crystal & symmetry & system & functional & remark & result & observed \\
\hline
orthorhombic K2Mg3GeP4 & #21 & - & PBEsol & doubtful & mean clamped-ion dielectric constant 7.065; orientation-averaged phonon thermal conductivity at 300 K 1.569 W/m-K; directionally averaged lattice thermal conductivity at 300 K without isotope scattering 1.594 W/m-K; mean long-wavelength refractive index 2.658 & - \\
monoclinic Ca2InSbO6 & #12 & -1.6% (100) biaxial strain & r2SCAN+D3(BJ)-ATM & - & mean clamped-ion dielectric constant 3.835; mean long-wavelength refractive index 1.958 & - \\
tetragonal AlGaTe5 & #82 & - & r2SCAN+D4 & - & mean clamped-ion dielectric constant 11.76; mean long-wavelength refractive index 3.429 & - \\
monoclinic Mg2Si2PSbAs2 & #5 & +1.5% (001) biaxial strain & r2SCAN & doubtful & mean clamped-ion dielectric constant 9.317; mean long-wavelength refractive index 3.052 & - \\
tetragonal gallium sesquiselenide & #109 & +1.2% (001) biaxial strain & r2SCAN+D3(BJ)-ATM & - & mean clamped-ion dielectric constant 5.416; mean long-wavelength refractive index 2.327; optical anisotropy Δn (n_e − n_o) -0.082 & unstrained Ga2Se3 (F-43m): refractive index = 2.7 (Wemple-DiDomenico fit to the index from reflectance below the gap); unstrained Ga2Se3 (phase not stated): electronic permittivity = 8.9 \\
hexagonal CsScTe2 & #194 & - & LDA & doubtful & mean clamped-ion dielectric constant 8.941; mean long-wavelength refractive index 2.990 & - \\
CsRbPb2Cl6 & Pmn21 & on the lattice of CsRbPb2Br6 & r2SCAN & - & mean clamped-ion dielectric constant 2.927; mean long-wavelength refractive index 1.711 & - \\
rhombohedral ScBi3S6 & #148 & - & PBEsol & - & mean clamped-ion dielectric constant 11.18; mean long-wavelength refractive index 3.344; optical anisotropy Δn (n_e − n_o) -0.215 & - \\